Simulation summary

GaK₂Li₃O₄ in P2₁/c (biaxially strained by -1.6% in the (001) plane) was studied in DFT-PBE, where its a equals 5.503 Å, its b-axis lattice constant equals 8.766 Å, its c equals 11.11 Å, its mass per unit volume equals 3.083 g/cm3, its avg. NN distance rNN equals 2.070 Å and its shortest K–neighbor distance in the first coordination shell equals 2.722 Å.

Within DFT (LDA), CdMg₆Se₈Zn in Cmmm (biaxially strained by -0.5% in the (100) plane) is found to have an a of 7.666 Å, a b-axis lattice constant of 21.56 Å, a c of 3.790 Å, a mass per unit volume of 5.065 g/cm3, an avg. NN distance rNN of 2.674 Å and a shortest Zn–neighbor distance in the first coordination shell of 2.605 Å.

Within PBE+D3(BJ), 1T-PtSe2 in P-3m1 is found to have an a of 3.772 Å, a c of 4.806 Å, a mass per unit volume of 9.902 g/cm3, an avg. NN distance rNN of 2.527 Å, a shortest Pt–neighbor distance in the first coordination shell of 2.527 Å and a first-shell Pt bond distance (max.) of 2.527 Å. In the lab, PtSe2 (P-3m1) shows a = 3.728, c = 5.081 Å (1T) and a density of 9.53 g/cm³.

Within DFT-PBE, TaNbN2 in Pmmn (at 5 GPa) is found to have an a of 3.081 Å, a b-axis lattice constant of 4.345 Å, a c of 6.359 Å, a mass per unit volume of 11.78 g/cm3, an avg. NN distance rNN of 2.188 Å and a shortest Nb–neighbor distance in the first coordination shell of 2.189 Å.

Within PBE+U, Ge₂Ni₂O₇ in C2/m is found to have an a of 6.051 Å, a b-axis lattice constant of 8.741 Å, a c of 4.952 Å and a conventional unit cell angle β of 98.00 degrees.

GaAlSb2 in R3m (+0.5% biaxial strain in the (0001) plane) was studied in DFT-PBE, where its a equals 4.424 Å, its c equals 21.50 Å, its mass per unit volume equals 4.652 g/cm3, its avg. NN distance rNN equals 2.698 Å, its shortest Ga–neighbor distance in the first coordination shell equals 2.695 Å and its first-shell Ga bond distance (max.) equals 2.704 Å.

Ge₃Pt₅Si₂Ti₅ in R3m (biaxially strained by -1.2% in the (0001) plane) was studied in DFT-PBEsol, where its a equals 4.111 Å, its c equals 51.51 Å, its mass per unit volume equals 9.838 g/cm3, its avg. NN distance rNN equals 2.525 Å, its shortest Ti–neighbor distance in the first coordination shell equals 2.508 Å and its first-shell Ti bond distance (max.) equals 2.601 Å.

Within DFT-PBE, AgCd₂FeTe₄ in Cm (biaxially strained by +2% in the (001) plane) is found to have an a of 15.36 Å, a b-axis lattice constant of 4.607 Å, a c of 7.693 Å, a mass per unit volume of 5.583 g/cm3, an avg. NN distance rNN of 2.716 Å and a shortest Te–neighbor distance in the first coordination shell of 2.578 Å.

Within PBE+U, Cd4V2O7 in Cmce is found to have an a of 13.05 Å, a b-axis lattice constant of 5.550 Å and a c of 9.390 Å.

In4O4SeS in P-6m2 (-0.5% biaxial strain in the (0001) plane) was studied in DFT-r2SCAN, where its a equals 3.652 Å, its c equals 13.23 Å, its mass per unit volume equals 6.893 g/cm3, its avg. NN distance rNN equals 2.312 Å, its shortest In–neighbor distance in the first coordination shell equals 2.184 Å and its first-shell In bond distance (max.) equals 2.289 Å.

Al₂Ga₂PSb₃ in P3m1 (biaxially strained by -1.5% in the (0001) plane) was studied in DFT-PBEsol, where its a equals 4.143 Å, its c equals 13.98 Å, its mass per unit volume equals 4.714 g/cm3, its avg. NN distance rNN equals 2.522 Å, its shortest Al–neighbor distance in the first coordination shell equals 2.479 Å and its first-shell Al bond distance (max.) equals 2.676 Å.

Within DFT-PBE, AsCo₂Dy₂Pt₆ in Amm2 is found to have an a of 4.260 Å, a b-axis lattice constant of 17.64 Å and a c of 5.193 Å.

KO₂Y in R3̄m was studied in DFT-PBE, where its a equals 3.479 Å, its c equals 18.77 Å, its mass per unit volume equals 4.051 g/cm3 and its avg. NN distance rNN equals 2.442 Å. In the lab, it shows a = 3.47, c = 18.6 Å (α-NaFeO2 type).

Within DFT-PBE, ScNbInC in P63mc is found to have an a of 3.249 Å, a c of 14.86 Å, a mass per unit volume of 6.472 g/cm3 and an avg. NN distance rNN of 2.435 Å.

Within DFT-PBEsol, MnFeCo3Ni3 in P-4m2 (at 12 GPa) is found to have an a of 3.450 Å, a c of 6.752 Å, a mass per unit volume of 9.581 g/cm3, an avg. NN distance rNN of 2.406 Å, a shortest Fe–neighbor distance in the first coordination shell of 2.399 Å and a first-shell Fe bond distance (max.) of 2.439 Å.

Ho₂Mn₄Si₇Ti₂ in I4/mmm was studied in DFT-PBE, where its a equals 13.13 Å and its c equals 5.151 Å.

B₂CS in P3m1 was studied in rev-vdW-DF2, where its a equals 2.864 Å, its c equals 5.508 Å, its mass per unit volume equals 2.789 g/cm3 and its avg. NN distance rNN equals 1.707 Å.

Within DFT-PBEsol, manganese silicon nitride (MnSiN₂) in Cm ([001] axis strained uniaxially by -3%) is found to have an a of 4.961 Å, a b-axis lattice constant of 2.848 Å, a c of 5.264 Å, a mass per unit volume of 4.959 g/cm3, an avg. NN distance rNN of 1.762 Å and a shortest Si–neighbor distance in the first coordination shell of 1.690 Å. Experiment gives unstrained MnSiN2 (β-NaFeO2 type, Pna21) a density of 4.22 g/cm³ (directly measured, not X-ray).

As₄Ba₂Fe₃ in Ibam was studied in DFT-PBE, where its a equals 11.75 Å, its b-axis lattice constant equals 12.43 Å and its c equals 5.701 Å.

Within DFT-PBEsol, rock salt tin telluride in Fm3̄m (biaxially strained by +0.75% in the (0001) plane) is found to have an a of 6.305 Å, a mass per unit volume of 6.529 g/cm3, an avg. NN distance rNN of 3.152 Å, a shortest Te–neighbor distance in the first coordination shell of 3.152 Å, a first-shell Te bond distance (max.) of 3.153 Å and an εzz (z normal to the (0001) plane) of -0.768 %. When unstrained SnTe (Fm-3m) is measured, a = 6.33 Å and the density is 6.45 g/cm³ (298 K).

hexagonal cadmium telluride in P6₃mc ([11̄00] axis strained uniaxially by -1%) was studied in DFT-PBEsol, where its a equals 4.540 Å, its c equals 7.509 Å, its mass per unit volume equals 5.903 g/cm3, its avg. NN distance rNN equals 2.794 Å, its shortest Cd–neighbor distance in the first coordination shell equals 2.794 Å and its first-shell Cd bond distance (max.) equals 2.804 Å. When unstrained CdTe (hexagonal, P63mc) is measured, a = 4.57, c = 7.47 Å. When unstrained CdTe (wurtzite, P63mc) is measured, the density is 5.9 g/cm³ (300 K).

Ge3Sn3N8 in P-6 (-2.4% biaxial strain in the (0001) plane) was studied in DFT-PBE, where its a equals 8.307 Å, its c equals 3.301 Å, its mass per unit volume equals 5.774 g/cm3, its avg. NN distance rNN equals 1.902 Å, its shortest Ge–neighbor distance in the first coordination shell equals 1.834 Å and its first-shell Ge bond distance (max.) equals 1.910 Å.

Ge₅Si₅Sn₂ in P1 was studied in DFT-r2SCAN, where its a equals 4.041 Å, its b-axis lattice constant equals 8.111 Å, its c equals 9.044 Å, its mass per unit volume equals 4.380 g/cm3, its avg. NN distance rNN equals 2.444 Å and its shortest Ge–neighbor distance in the first coordination shell equals 2.402 Å.

Au₃Cu in Pm3̄m was studied in DFT-PBEsol, where its a equals 3.973 Å, its mass per unit volume equals 17.32 g/cm3 and its avg. NN distance rNN equals 2.810 Å. In experiments on it, a = 3.985 Å (cP4).

Within DFT-PBEsol, a 2D sheet of SSeSn is found to have an a of 3.722 Å, a b-axis lattice constant of 6.434 Å, an avg. NN distance rNN of 2.612 Å and a thickness t measured between outermost atomic centres of 3.218 Å.

Within DFT-PBE, A-type lanthanum oxide (biaxially strained by -0.5% in the (0001) plane) is found to have an a of 3.918 Å, a c of 6.220 Å, a mass per unit volume of 6.543 g/cm3, an avg. NN distance rNN of 2.435 Å, a shortest La–neighbor distance in the first coordination shell of 2.360 Å and a first-shell La bond distance (max.) of 2.736 Å. Experiment gives unstrained La2O3 (P-3m1) a density of 6.51 g/cm³ (approximate). Experiment gives unstrained La2O3 (hexagonal, P-3m1) a = 3.937, c = 6.13 Å.

Within DFT-PBE, Mg2CdZnS4 in I-42m (-1.2% biaxial strain in the (001) plane) is found to have an a of 5.644 Å, a c of 11.45 Å, a mass per unit volume of 3.229 g/cm3, an avg. NN distance rNN of 2.411 Å, a shortest Cd–neighbor distance in the first coordination shell of 2.558 Å and a first-shell Cd bond distance (max.) of 2.558 Å.

Within DFT-r2SCAN, potassium chloride (KCl) (P = 4 GPa) is found to have an a of 5.994 Å, a mass per unit volume of 2.299 g/cm3, an avg. NN distance rNN of 2.997 Å, a shortest Cl–neighbor distance in the first coordination shell of 2.997 Å, a first-shell Cl bond distance (max.) of 2.997 Å and a ΔV/V0 of -13.40 %. In the lab, KCl (Fm-3m) at ambient pressure shows a = 6.29 Å (298 K) and a density of 1.98 g/cm³ (specific gravity).

2H-copper indium oxide in P6₃/mmc (biaxially strained by -1% in the (0001) plane) was studied in DFT-PBEsol, where its a equals 3.267 Å, its c equals 11.65 Å, its mass per unit volume equals 6.487 g/cm3, its avg. NN distance rNN equals 1.922 Å and its εzz (z normal to the (0001) plane) equals 0.639 %.

GeSnTe₂ in C2/m (R3̄m ordering) was studied in DFT-r2SCAN, where its a equals 22.64 Å, its b-axis lattice constant equals 4.360 Å, its c equals 7.575 Å, its mass per unit volume equals 6.308 g/cm3 and its avg. NN distance rNN equals 3.052 Å.

Mn₆NaO₈Y in R3 was studied in PBE+U, where its a equals 8.470 Å and its c equals 9.987 Å.

Within DFT-PBE, Co₂Fe₃Ni in P3̄m1 is found to have an a of 4.022 Å, a c of 4.936 Å, a mass per unit volume of 8.263 g/cm3 and an avg. NN distance rNN of 2.456 Å.